CsVTeO6 (Imma, orthorhombic) was studied in r2SCAN, where its maximum site-projected spin moment equals 0.000 μ_B. TiSiC2 (P-4m2, tetragonal) was studied in GW (G0W0 from LDA), where its computed lowest direct band-gap energy E_dir equals 0.976 eV. half-Heusler ZrNiSn (F-43m) (+2% biaxial strain in the (001) plane, other dimensions held) was studied in TASK, where its computed lowest direct band-gap energy E_dir equals 1.353 eV. Measurements on unstrained ZrNiSn (half-Heusler, F-43m) find a smallest direct gap of 1.0 eV (single crystal, optical reflectivity with Kramers-Kronig analysis). PdNiSi2 (P2_1, monoclinic) (-2.25% uniaxial strain along [001], other dimensions held) was studied in PBEsol (remark: doubtful), where its uniaxial normal stress (compression negative) equals -5.019 GPa. SnAl3 (Cmmm, orthorhombic) was studied in WC, where its formation energy from the elements equals 0.16 eV per atom. Within PET-OMat-S (machine-learned potential), Fe2PtNi9 (Cmmm, orthorhombic) is found to have an average volume per atom of 11.4 Å³ per atom. TaWRu (P3m1, trigonal) was studied in PET-OMat-S (machine-learned potential), where its average volume per atom equals 16.3 Å³ per atom. Within HSE06, TiZrS4 (P3m1) (+0.75% uniaxial strain along [11-20]) is found to have a computed lowest direct band-gap energy E_dir of 1.134 eV. MgTiNi2Bi2 (R3m) was studied in PBEsol, where its unit-cell edge length a equals 4.293 Å, its c-axis length equals 21.14 Å, its ρ equals 8.970 g/cc, its average nearest-neighbour interatomic distance equals 2.572 Å, its shortest Mg nearest-neighbour distance equals 2.668 Å and its longest Mg–X distance (X = first-shell neighbor) equals 3.043 Å. Within PBEsol, alpha-Ga2O3 (R-3c) is found to have an average volume per atom of 9.7 Å³ per atom. Experimentally, Ga2O3 (C2/m) has a volume of 10.44 Å³/atom (273 K, diffraction). TaNbSb2O10 (Pm, monoclinic) was studied in PBEsol, where its ρ equals 5.860 g/cc, its average nearest-neighbour interatomic distance equals 1.930 Å, its unit-cell edge length a equals 6.751 Å, its b-axis length equals 3.824 Å, its c-axis length equals 7.752 Å and its β (conventional cell) equals 106.4 °. Within HSE06@PBE, an isolated sheet of GeSb2Te4 is found to have a computed bandgap energy of 0.75 eV. Within mBJ, BaSrTi2O6 (I4mm, tetragonal) (+1.5% shear strain between [001] and [100]) (remark: doubtful) is found to have a harmonic average of the effective mass of holes over crystal directions of 1.478 m_0. Within SevenNet-l3i5 (machine-learned potential), Pt3PdZn4 (Pmm2, orthorhombic) (+0.75% biaxial strain in the (001) plane) is found to have an energy difference ΔE with respect to the unstrained lattice of 0.477 meV atom⁻¹ and a mean in-plane normal stress in the tension-positive convention of 0.676 GPa. OsNi2GaO6 (P2_1/c, monoclinic) was studied in PBE+U, where its average volume per atom equals 10.3 Å³ per atom. Within PBEsol, Pt3Fe (Pm-3m) (on the lattice of Ni3Fe) is found to have a DOS within ~0.2 eV of EF of 1.101 states/eV per atom and a maximum site-projected spin moment of 2.403 μ_B. Experimentally, unstrained Pt3Fe (phase not stated) has an ordered moment of 3.3 μB (for Fe). Ga2Al2PSb3 (Pm, monoclinic) (+2.25% biaxial strain in the (001) plane) was studied in PBEsol, where its energy difference ΔE with respect to the unstrained lattice equals 9.293 meV atom⁻¹ and its mean in-plane normal stress in the tension-positive convention equals 2.450 GPa. Within rVV10, Mo2ZrVSe8 (P-3m1, trigonal) (on the lattice of Hf2ZrVSe8) is found to have an average nearest-neighbour interatomic distance of 2.651 Å and a mean Mo-site bond distance (CN = 6) of 2.648 Å. VTiSi2 (Cmmm, orthorhombic) (+3% uniaxial strain along [001]) was studied in LDA (remark: doubtful), where its energy difference ΔE with respect to the unstrained lattice equals 5.325 meV atom⁻¹. Within rev-vdW-DF2, Sn3CuO4 (R3m, rhombohedral) (at 1 GPa) is found to have an average volume per atom of 16.5 Å³ per atom. Within PET-OMat-S (machine-learned potential), ZrNbSiGe (Pmm2) (remark: without LO-TO splitting) is found to have a highest phonon wavenumber at q = 0 (without LO–TO splitting) of 339 cm-1. Te (Pm-3m, cubic) was studied in PBEsol+SOC, where its DOS within ~0.2 eV of EF equals 0.544 states/eV per atom and its mean Fermi velocity ⟨vF⟩ equals 15.07 10⁵ m/s. Zn5STe4 (R3m) was studied in Stillinger-Weber (force field) (remark: without LO-TO splitting), where its highest phonon wavenumber at q = 0 (without LO–TO splitting) equals 399 cm-1. Within PBEsol, an isolated sheet of InBiSTe2 is found to have a formation energy from the elements of -0.23 eV per atom. Within r2SCAN, Mn3Fe4AgO12 (C2/m, monoclinic) is found to have a total magnetic moment per atom of 0.17 μ_B/atom. Within r2SCAN, MgMn6Sn6 (P6/mmm, hexagonal) (spins alternating (10-11) planes) is found to have a total magnetic moment per atom of 0.00 μ_B/atom. Sn2Si4C5Ge (Pm) was studied in LDA, where its DOS within ~0.4 eV of EF equals 0.097 states/eV per atom. Within PBEsol, HfZr3O8 (Pmmm, orthorhombic) is found to have a computed bandgap energy of 3.33 eV. Pb2Cd2SnTe5 (R3m, rhombohedral) (-0.75% biaxial strain in the (0001) plane) was studied in r2SCAN, where its average volume per atom equals 31.3 Å³ per atom. W2S3Te (P3m1) was studied in r2SCAN+rVV10, where its formation energy from the elements equals -0.69 eV per atom. VMnAlC (P-3m1, trigonal) (P3m1 order with 0% unlike pairs) was studied in PBEsol, where its DOS within ~0.4 eV of EF equals 0.560 states/eV per atom, its spin polarization P close to the Fermi level equals -9.07 % and its maximum site-projected spin moment equals 2.261 μ_B. Within rev-vdW-DF2, MoReSn2S8 (Pmm2, orthorhombic) (+0.5% uniaxial strain along [001]) is found to have a unit-cell edge length a of 3.315 Å, a b-axis length of 11.94 Å, a c-axis length of 6.298 Å, a ρ of 5.168 g/cc, an average nearest-neighbour interatomic distance of 2.445 Å and a shortest Re nearest-neighbour distance of 2.388 Å.